Simulation summary

rhombohedral La2Rh3Ni (R-3m)
functional: revTPSS
cell volume per atom: 17.6 A^3/atom

hexagonal YCuAs (P-6m2)
functional: LDA
cell volume per atom: 17.9 A^3/atom

Hg4SeTe3 (P3m1)
functional: revPBE0
cell volume per atom: 34.6 A^3/atom

monoclinic Al3BN2Sb2 (Cm)
functional: PBEsol
cell volume per atom: 15.9 A^3/atom

tetragonal Ti3VIn2 (P4/mmm), at 10 GPa
functional: r2SCAN
cell volume per atom: 16.4 A^3/atom

monoclinic TiGeO4 (P2_1/c)
functional: PBEsol
cell volume per atom: 9.9 A^3/atom

tetragonal YPd5Te (P4/mmm)
functional: r2SCAN+SOC
cell volume per atom: 18.3 A^3/atom

rock-salt PbS, +1% uniaxial strain along [110]
functional: r2SCAN+SOC
cell volume per atom: 26.4 A^3/atom
measured: unstrained PbS (Fm-3m): volume = 25.91 Å³/atom (150 K, diffraction)

cubic Nb6VPt (Pm-3)
functional: LAK
cell volume per atom: 17.9 A^3/atom

tetragonal TiNbGe (I4/mmm)
functional: optB88-vdW
cell volume per atom: 17.3 A^3/atom

Tl3In2Cl2Br3 (Cm), -1.2% biaxial strain in the (001) plane
functional: PBEsol
cell volume per atom: 33.1 A^3/atom

tetragonal AuCuIn2S4 (I-4)
functional: HSE06
cell volume per atom: 22.8 A^3/atom

hexagonal CaZnSn (P6_3mc), at 0.5 GPa
functional: PBEsol+D3(BJ)
cell volume per atom: 21.5 A^3/atom
measured: CaZnSn (P63mc) at ambient pressure: volume = 23.86 Å³/atom (diffraction)

orthorhombic GaAl2N3 (Immm), -0.8% uniaxial strain along [010]
functional: r2SCAN
cell volume per atom: 8.6 A^3/atom

rhombohedral Zr3TaC2N2 (R-3m), +1.5% biaxial strain in the (0001) plane
functional: r2SCAN+D3(BJ)-ATM
cell volume per atom: 12.2 A^3/atom

tetragonal Mg2AgInS4 (I-42m)
functional: r2SCAN+D4
cell volume per atom: 23.3 A^3/atom

trigonal GaAlTeS (P3m1), -1.6% biaxial strain in the (0001) plane
functional: PET-OMAD-S+D3(BJ) (machine-learned potential)
cell volume per atom: 23.5 A^3/atom

orthorhombic HHgOF (Pnma)
functional: HSE06
cell volume per atom: 13.4 A^3/atom
measured: HHgOF (P212121): volume = 12.59 Å³/atom (diffraction)

tetragonal Ti2MoNi (P4/mmm)
functional: SevenNet-0 (machine-learned potential)
cell volume per atom: 14.9 A^3/atom

orthorhombic WVC2 (Pmm2)
functional: HSE06
cell volume per atom: 9.7 A^3/atom

monoclinic TaPt5 (C2/m), +3% biaxial strain in the (001) plane
functional: vdW-DF3-opt2
cell volume per atom: 16.0 A^3/atom

tetragonal LiY2AuO2Te2 (P-4m2), +0.8% uniaxial strain along [100]
functional: HISS
cell volume per atom: 19.7 A^3/atom

tetragonal Ni8Ga (I4/mmm)
functional: r2SCAN
cell volume per atom: 10.8 A^3/atom

cubic Li3SeO4F (P-43m)
functional: r2SCAN
cell volume per atom: 11.0 A^3/atom